SnGeSi₄(11-20) surface (P3m1, no. 156) (8.1 Å thick hydrogen-passivated film) was studied in DFT (LDA), where its theoretical band gap equals 1.11 eV. The (001) surface plane of MgGeO₃ (magnesium metagermanate) (C2/m, no. 12) (18.7-Å-thick slab) was studied in HSE06@PBE, where its theoretical band gap equals 4.39 eV. When bulk MgGeO3 (Pbca) is measured, the optical gap is 5.68 eV (polycrystal, 295 K, diffuse reflectance).